First-principles data

formula; space group; case; theory; remark; result; expt.
L12 Ir3Ti; Pm-3m; W replacing Ir, site fraction 1/24; BLYP; -; N(E) within ~0.4 eV of E_F 0.729 states/eV per atom; -
Al2Ir; P31m; -; HISS; -; N(E) within ~0.4 eV of E_F 0.180 states/eV per atom; -
In2NTi6; P-3m1; neutral O in an interstitial position, 27-atom simulation cell; r²SCAN+D3(BJ)-ATM; -; N(E) within ~0.4 eV of E_F 0.949 states/eV per atom; -
V5Pd; Cmmm; -; LDA; -; N(E) within ~0.4 eV of E_F 1.073 states/eV per atom; -
Al3NiPtRh; P4mm; neutral N in an interstitial position, 24-atom simulation cell; HSE12s; -; N(E) within ~0.4 eV of E_F 0.249 states/eV per atom; -
Ni3RuY4; P4/mmm; neutral Y vacancy (next to 4 Ni and 4 Ru), 32-atom simulation cell; r²SCAN; -; N(E) within ~0.4 eV of E_F 0.635 states/eV per atom; -
Y10In3Te3; P-62m; -; HSEsol; -; N(E) within ~0.4 eV of E_F 0.562 states/eV per atom; -
Sc2IrNi3; R-3m; neutral Sc vacancy, 24-atom cell; rMS-RPBEl; -; N(E) within ~0.4 eV of E_F 0.869 states/eV per atom; -
MoTa3W3; R3m; neutral Mo vacancy, 28-atom simulation cell; GGA-PBEsol; -; N(E) within ~0.4 eV of E_F 0.721 states/eV per atom; -
As8TaW7; Cm; -; r²SCAN; -; "N(E) within ~0.4 eV of E_F 0.441 states/eV per atom; ΔH_mix relative to WAs (Pnma) and TaAs (Pnma) -4.459 meV atom⁻¹"; -
Ag4Cu4Pt5Ru; P1; -; r²SCAN; -; "N(E) within ~0.4 eV of E_F 0.601 states/eV per atom; ΔH_mix relative to Pt3Ag2Cu2 (C2/m) and Ru3Ag2Cu2 (C2/m) 9.643 meV atom⁻¹"; -
BCaNi3Pd; P6/mmm; C replacing B, site fraction 1/6; HSE; -; N(E) within ~0.4 eV of E_F 0.271 states/eV per atom; -
CaIn6Pd6; C2/m; neutral In vacancy (14-fold site), 26-atom simulation cell; GGA-PBEsol; -; N(E) within ~0.4 eV of E_F 0.459 states/eV per atom; -
CoPTa4; P4/mcc; neutral H in an interstitial position, 24-atom simulation cell; HSEsol; -; N(E) within ~0.4 eV of E_F 0.427 states/eV per atom; -
Ti5Ni7; P-3m1; -; GGA-PBEsol; -; N(E) within ~0.4 eV of E_F 1.248 states/eV per atom; -
Fe3LaO9Sr2; P-3m1; -; r²SCAN; -; "N(E) within ~0.4 eV of E_F 0.222 states/eV per atom; spin polarization around the Fermi energy -10.25 %; highest spin moment of any atom 3.495 μ_B"; Fe3LaO9Sr2 (P-3c1): ordered moment 3.28 μB (for Fe, 5 K, neutron powder diffraction)
AlCuPt2; I4/mmm; -; HSE; -; N(E) within ~0.4 eV of E_F 0.198 states/eV per atom; -
Al2CMo3; P4132; Si replacing Al, site fraction 1/8; SCAN; -; N(E) within ~0.4 eV of E_F 0.588 states/eV per atom; -
B4Co4FeNi3; Amm2; -; SOGGA; doubtful; "N(E) within ~0.4 eV of E_F 0.890 states/eV per atom; spin polarization around the Fermi energy -18.99 %; highest spin moment of any atom 1.988 μ_B"; -
In2PtY6; P-62m; Zr replacing Y (14-fold site), site fraction 1/18; v2-sregTM; -; N(E) within ~0.4 eV of E_F 1.315 states/eV per atom; -
Pd3Te; I-4; -; r²SCAN-L; -; N(E) within ~0.4 eV of E_F 0.441 states/eV per atom; -
AgAu2Mg2Sc2Zn; P-4m2; neutral antisite Ag on the Au sublattice (site 2 of 2), 32-atom simulation cell; rev-vdW-DF2; -; N(E) within ~0.4 eV of E_F 0.533 states/eV per atom; -
InNi4Zr; F-43m; Sn replacing In, x_Sn = 25%; GGA-PBEsol; -; N(E) within ~0.4 eV of E_F 0.852 states/eV per atom; -
6R-Se2Ta; -; Cd replacing Ta (site 1 of 2), site fraction 1/8; HSE; doubtful: the cells may differ in a second way, such as a distortion that only some of them made, so their differences needn't come from the stated change; N(E) within ~0.4 eV of E_F 0.358 states/eV per atom; -